First-principles data

r2SCAN+U predicts that Bi7Cu16TaO32 (space group C2) has an atomic volume of 11.4 Å³ per atom.
DFT (PBEsol) predicts that monoclinic HgIr2Tb2 (space group C2/c) has an atomic volume of 20.9 Å³ per atom.
r2SCAN+rVV10 predicts that tetragonal UNa2GeO6 (space group P4_2/m) has an atomic volume of 13.8 Å³ per atom.
r2SCANh gives orthorhombic Mo2Ca3O7 (space group Cmc2_1) an atomic volume of 12.5 Å³ per atom.
r2SCAN+rVV10 predicts that monoclinic AgMn15Sr8Sb16 (space group Cm) has an atomic volume of 27.7 Å³ per atom.
r2SCAN+D4 predicts that BiSb2Se2 (space group C2/m) (no spin) has an atomic volume of 30.1 Å³ per atom.
HSE06+D3 gives chalcopyrite MgSiAs2 (space group I-42d) an atomic volume of 22.4 Å³ per atom.
r2SCANh gives tetragonal Ta8Cu23TlSe32 (space group P-42m) an atomic volume of 23.8 Å³ per atom.
r2SCAN meta-GGA predicts that triclinic Sc2Si2O7 (space group P-1) has an atomic volume of 10.5 Å³ per atom. When Sc2Si2O7 (C2/m) is measured, the volume is 11.47 Å³/atom (diffraction).
r2SCAN meta-GGA gives Sc4Pd3In (space group R-3m) an atomic volume of 19.0 Å³ per atom.
r2SCAN meta-GGA gives cubic Hf3ScO (space group Pm-3m) an atomic volume of 18.4 Å³ per atom.
r2SCAN meta-GGA predicts that hexagonal SnPdTm (space group P-62m) has an atomic volume of 21.0 Å³ per atom.
r2SCAN meta-GGA gives rhombohedral InSiSe3 (space group R-3) an atomic volume of 26.2 Å³ per atom.
HSE06+D3 predicts that stannite CdCu2SiTe4 has an atomic volume of 26.8 Å³ per atom.
DFT (PBEsol) gives delta′-NbN an atomic volume of 10.4 Å³ per atom. Measurements on it find a volume of 10.55 Å³/atom (diffraction).
HSE06 hybrid DFT predicts that monoclinic Rh3CrFe4Zn4O16 (space group C2/m) has an atomic volume of 10.7 Å³ per atom.
r2SCAN meta-GGA gives rhombohedral Ag4Mg3 (space group R-3) an atomic volume of 17.9 Å³ per atom.
r2SCAN+rVV10 predicts that rhombohedral Sn7CuPb24Te32 (space group R3m) has an atomic volume of 33.7 Å³ per atom.
DFT (PBEsol) predicts that orthorhombic AgLaSi2 (space group Cmcm) has an atomic volume of 19.8 Å³ per atom.
r2SCAN meta-GGA predicts that tetragonal RuGe4 (space group I4/mcm) has an atomic volume of 17.9 Å³ per atom.
r2SCAN+rVV10 predicts that tetragonal GaZnCdAgS4 (space group I-4) has an atomic volume of 21.6 Å³ per atom.
r2SCAN+rVV10 gives cubic AlNaSiO4 (space group P2_13) an atomic volume of 14.0 Å³ per atom. Measurements on it find a volume of 14.30 Å³/atom (diffraction).
r2SCAN+D4 predicts that GeSb2Te4 (space group R3m) has an atomic volume of 31.5 Å³ per atom.
r2SCAN meta-GGA gives Gd2Mn2O7 (space group Fd-3m) an atomic volume of 11.3 Å³ per atom.